DFT results

Mg6AuCu (P4/mmm) by PBEsol -> volume 18.5 Å³ per atom
Na2MnGeS4 (I-42m), -1.2% biaxial strain in the (110) plane by PBEsol -> volume 19.4 Å³ per atom
PbAl$_2$TiO$_6$ (Imm2, #44) by PBE -> formation energy -2.44 eV per atom
HfTi$_4$C$_2$N$_3$ (R3m, #160), under biaxial strain of -0.5% in the (0001) plane by GFN1-xTB (tight binding) -> volume 9.7 Å³ per atom
ordered Ge$_{0.875}$Si$_{0.125}$ (P3m1, #156) by PBEsol -> formation energy 0.01 eV per atom
ordered Sn$_{0.25}$Si$_{0.75}$O$_2$ (P2/m, #10), uniaxially strained by +1.5% along [001], zero transverse strain by r2SCAN -> hole mass (harmonic mean over directions) 1.381 m_e, energy relative to the unstrained cell 2.230 meV/atom, uniaxial stress, positive in tension 6.034 GPa
MgY2S4 (P-6m2) by PBE -> lowest optical phonon at the zone centre (negative if imaginary) 38.58 cm⁻¹, mean electronic relative permittivity 4.864, long-wavelength refractive index (mean over directions) 2.205
GeSi$_2$ (I-4m2, #119) by LDA -> formation energy 0.02 eV per atom
HfS$_2$, nanosheet, biaxially strained in plane by +1.5% by SevenNet-0 (machine-learned potential) (remark: without LO-TO splitting) -> highest zone-center phonon frequency 315 cm⁻¹
InAsO$_4$ (P3$_1$21, #152) by SevenNet-0+D3(BJ) (machine-learned potential) -> bulk modulus 22 GPa
HfCoNiSi2 (I-4m2), +0.75% shear strain between [100] and [001] by PET-OMat-S (machine-learned potential) -> energy relative to the unstrained cell 0.246 meV/atom, shear stress 0.753 GPa
MnPtNiIn (F-43m, #216) by PBE (remark: doubtful: it includes the strain energy of another functional's geometry) -> formation energy -0.25 eV per atom
Al$_4$TeSe$_2$S (P3m1, #156) by SevenNet-l3i5+D3(BJ) (machine-learned potential) -> elastic constant C44 4.55 GPa
Ni4GeSi3 (Pm), +1% uniaxial strain along [100] by LDA -> volume 11.8 Å³ per atom
Cs$_2$TlInBr$_6$ (Fm-3m, #225), at a pressure of 1.5 GPa by HSE06+D3(BJ) -> computed smallest direct gap 2.813 eV
Ta$_3$AlC$_2$ (P6$_3$/mmc, #194), -1.5% strain applied along the [0001] axis by MACE-MPA-0 (machine-learned potential) -> volume 13.1 Å³ per atom [experimental value: unstrained Ta3AlC2 (P63/mmc): volume 13.18 Å³/atom (293 K, diffraction)]
ordered Al$_{0.5}$Ga$_{1.5}$O$_3$ (R3, #146), under biaxial strain of +1.5% in the (0001) plane by HSE06@PBE -> computed smallest direct gap 4.427 eV [experimental value: Al0.5Ga1.5O3 (alloy, monoclinic beta, C2/m): band gap 5.15 eV (film, XPS energy loss onset)]
HfVS$_4$, nanosheet, uniaxial strain ε$_{yy}$ = +1.6%, y in-plane and ⊥ shortest lattice vector by PBEsol -> transverse strain in the plane -0.235 %
TaMo$_4$ (Fmmm, #69) by TPSS -> density of states within about 0.2 eV of the Fermi level 0.538 states/eV per atom
InGa$_3$SeS$_3$ (P3m1, #156), under biaxial strain of +1.6% in the (0001) plane by optB88-vdW -> energy relative to the unstrained cell 3.906 meV/atom, mean in-plane stress, positive in tension 1.551 GPa
NaAg$_3$Li$_4$S$_4$ (P-43m, #215), under biaxial strain of +1% in the (001) plane by PBE -> density 3.714 g/cm³, mean distance to the nearest neighbour 2.620 Å, shortest distance from Li to its first shell of neighbours 2.595 Å, longest distance from Li to its first shell of neighbours 2.646 Å, strain normal to the (001) plane -0.897 %
CsHgBr$_3$ (P6$_3$/mmc, #194) by PBEsol -> lattice constant a 7.635 Å, lattice constant c 6.841 Å, density 5.513 g/cm³, mean distance to the nearest neighbour 3.015 Å
Ge$_2$SbInTe$_5$ (P3m1, #156), P3m1 ordering, 10% unlike pairs by r2SCAN -> density of states within about 0.4 eV of the Fermi level 0.309 states/eV per atom
trigonal Se by PBE+D4+SOC -> computed smallest direct gap 0.393 eV [experimental value: smallest direct gap 1.95 eV (at an unstated temperature)]
InGaPSb (Pm, #6) by PBE (remark: doubtful: it includes the strain energy of another functional's geometry) -> formation energy -0.17 eV per atom
4H-SiC, under biaxial strain of -0.5% in the (0001) plane by LDA -> energy relative to the unstrained cell 0.989 meV/atom, mean in-plane stress, positive in tension -3.164 GPa
SnW$_2$MoS$_8$ (P3m1, #156), -2% strain applied along the [11-20] axis by rev-vdW-DF2 -> density of states within about 0.4 eV of the Fermi level 0.081 states/eV per atom
ScTiInC (P-6m2, #187) by PET-OMat-S (machine-learned potential) -> elastic constant C44 52.51 GPa
Nb$_2$FeCo$_3$ (P6$_3$/mmc, #194) by PBE -> net magnetic moment 0.43 μB per atom
PbSn$_4$Te$_5$ (I4/mmm, #139), (100) biaxial strain, ε$_∥$ = +3%, ε$_⊥$ = 0 by r2SCAN -> energy relative to the unstrained cell 17.54 meV/atom, mean in-plane stress, positive in tension 2.638 GPa
KAuO$_2$ (Cmcm, #63), +1% strain applied along the [001] axis by PBE+D3 -> computed smallest direct gap 1.744 eV
Ir6Pt (R-3m), +1% uniaxial strain along [0001] by PBE -> volume 14.7 Å³ per atom